We ran DFT-r2SCAN on CaCdC₂N₄ (No. 166) ((2+2) SL) and found that its κl,avg (300 K) is 5.206 W/mK, its κL (⊥ c, 300 K) is 5.653 W/mK, its κL,c(300 K) is 4.311 W/mK and its average κL at 300 K (isotopically pure) is 5.235 W/mK.
We ran DFT-r2SCAN on BeZnTe₂ (No. 160) and found that its κl,avg (300 K) is 20.61 W/mK, its κL (⊥ c, 300 K) is 21.61 W/mK, its κL,c(300 K) is 18.59 W/mK and its average κL at 300 K (isotopically pure) is 22.36 W/mK.
We ran PET-OMat-S (machine-learned potential) on ordered Hf₀.₅Zr₀.₅O₂ (No. 119) and found that its κl,avg (300 K) is 13.69 W/mK, its κL (⊥ c, 300 K) is 16.83 W/mK, its κL,c(300 K) is 7.412 W/mK and its average κL at 300 K (isotopically pure) is 13.78 W/mK.
In the lab, TiO2 (anatase, I41/amd) shows a thermal conductivity of 5.7 W/(m K) (300 nm polycrystalline sputtered film, through-thickness, electrical conductivity below 3 S/m, pulsed light heating thermoreflectance). When anatase (titanium(IV) oxide) is calculated with PET-OMat-S+D3(BJ) (machine-learned potential), the κl,avg (300 K) is 9.314 W/mK and the average κL at 300 K (isotopically pure) is 9.342 W/mK.
We ran DFT-r2SCAN on zirconium orthogermanate (No. 119) (remark: doubtful) and found that its κl,avg (300 K) is 9.608 W/mK, its κL (⊥ c, 300 K) is 10.29 W/mK, its κL,c(300 K) is 8.253 W/mK and its average κL at 300 K (isotopically pure) is 9.687 W/mK.
We ran PET-MAD-S 1.6 (machine-learned potential) on In₅GaAs₆ (No. 156) and found that its κl,avg (300 K) is 15.64 W/mK, its κL (⊥ c, 300 K) is 16.08 W/mK, its κL,c(300 K) is 14.76 W/mK and its average κL at 300 K (isotopically pure) is 15.68 W/mK.
When CdSiPAs (No. 24) is calculated with PET-MAD-S 1.6 (machine-learned potential), the κl,avg (300 K) is 8.565 W/mK and the average κL at 300 K (isotopically pure) is 8.718 W/mK.
When Cd3ZnTe4 (P-4m2) is calculated with PET-MAD-S 1.6 (machine-learned potential), the κl,avg (300 K) is 4.668 W/mK, the κL (⊥ c, 300 K) is 5.089 W/mK, the κL,c(300 K) is 3.827 W/mK and the average κL at 300 K (isotopically pure) is 4.754 W/mK.
We ran PET-OMAD-S (machine-learned potential) on Al3P2As (P3m1) (+0.75% uniaxial strain along [1-100]) and found that its κl,avg (300 K) is 42.93 W/mK, its κL (⊥ c, 300 K) is 49.39 W/mK, its κL,c(300 K) is 30.00 W/mK and its average κL at 300 K (isotopically pure) is 42.93 W/mK.
We ran PET-OMAD-S (machine-learned potential) on Mg3BN3 (P4/mmm) (+2.4% shear strain between [110] and [001]) and found that its κl,avg (300 K) is 14.50 W/mK, its κL (⊥ c, 300 K) is 16.25 W/mK, its κL,c(300 K) is 11.00 W/mK and its average κL at 300 K (isotopically pure) is 15.07 W/mK.
When YLu3Ni4Sb4 (P-43m) is calculated with DFT-PBEsol, the κl,avg (300 K) is 7.046 W/mK and the average κL at 300 K (isotopically pure) is 7.123 W/mK.
Experimentally, Cu2O (Pn-3m) has a thermal conductivity of 5.58 W/(m K) (cuprite, 299 K). We ran PET-MAD-S 1.6 (machine-learned potential) on cuprite (dicopper oxide) and found that its κl,avg (300 K) is 4.400 W/mK and its average κL at 300 K (isotopically pure) is 4.465 W/mK.
When ordered Sn₀.₁₂₅Si₀.₈₇₅ (No. 121) (at p = 2 GPa) is calculated with PET-OMat-S (machine-learned potential), the κl,avg (300 K) is 37.20 W/mK, the κL (⊥ c, 300 K) is 39.52 W/mK, the κL,c(300 K) is 32.55 W/mK and the average κL at 300 K (isotopically pure) is 40.33 W/mK.
We ran PET-OMat-S (machine-learned potential) on rhombohedral tetraaluminium tricarbide (No. 166) and found that its κl,avg (300 K) is 23.38 W/mK, its κL (⊥ c, 300 K) is 24.28 W/mK, its κL,c(300 K) is 21.56 W/mK and its average κL at 300 K (isotopically pure) is 23.43 W/mK.
When ordered In₀.₇₅Ga₀.₂₅P (No. 215) is calculated with PET-MAD-S 1.6 (machine-learned potential), the κl,avg (300 K) is 44.83 W/mK and the average κL at 300 K (isotopically pure) is 45.59 W/mK.
We ran DFT-r2SCAN on Na2O (Fm-3m) and found that its κl,avg (300 K) is 11.10 W/mK and its average κL at 300 K (isotopically pure) is 11.10 W/mK.
We ran PET-MAD-S 1.6 (machine-learned potential) on TiGeO₄ (No. 119) and found that its κl,avg (300 K) is 18.40 W/mK, its κL (⊥ c, 300 K) is 20.39 W/mK, its κL,c(300 K) is 14.41 W/mK and its average κL at 300 K (isotopically pure) is 18.67 W/mK.
In the lab, unstrained GaS (P63/mmc) shows a thermal conductivity of 10 W/(m K) (single crystal, in the basal plane, 295 K, steady-state heat flow). We ran PET-MAD-S 1.6+D3(BJ) (machine-learned potential) on 2H-gallium monosulfide (+0.75% uniaxial strain parallel to [0001]) and found that its κl,avg (300 K) is 25.28 W/mK, its κL (⊥ c, 300 K) is 37.06 W/mK, its κL,c(300 K) is 1.734 W/mK and its average κL at 300 K (isotopically pure) is 27.25 W/mK.
When B4PAsSb2 (Amm2) (-0.75% biaxial strain in the (010) plane) is calculated with PET-MAD-S 1.6+D3(BJ) (machine-learned potential), the κl,avg (300 K) is 161.9 W/mK and the average κL at 300 K (isotopically pure) is 191.5 W/mK.
Experiment gives CaMg2Sb2 (P-3m1) a thermal conductivity of 4.55 W/(m K) (polycrystal, 295 K, laser flash). When CaMg2Sb2 (P-3m1) is calculated with PET-OMat-S (machine-learned potential), the κl,avg (300 K) is 4.291 W/mK, the κL (⊥ c, 300 K) is 4.404 W/mK, the κL,c(300 K) is 4.065 W/mK and the average κL at 300 K (isotopically pure) is 4.333 W/mK.
We ran PET-MAD-S 1.6+D3(BJ) (machine-learned potential) on antifluorite disodium sulfide (No. 225) and found that its κl,avg (300 K) is 9.223 W/mK and its average κL at 300 K (isotopically pure) is 9.262 W/mK.
When ordered Mg₀.₅Zn₀.₅O (No. 65) (at p = 3 GPa) is calculated with DFT-PBEsol, the κl,avg (300 K) is 24.61 W/mK and the average κL at 300 K (isotopically pure) is 26.13 W/mK.
Experiment gives C (Fd-3m) a thermal conductivity of 2200 W/(m K) (300 K). We ran DFT-r2SCAN on C (Fd-3m) and found that its κl,avg (300 K) is 2339 W/mK and its average κL at 300 K (isotopically pure) is 3358 W/mK.
Measurements on ZnO (hexagonal, P63mc) find a thermal conductivity of 54 W/(m K) (300 K, mean over crystal axes). We ran DFT-PBEsol on rock-salt ZnO (Fm-3m) (remark: doubtful) and found that its κl,avg (300 K) is 9.630 W/mK and its average κL at 300 K (isotopically pure) is 9.757 W/mK.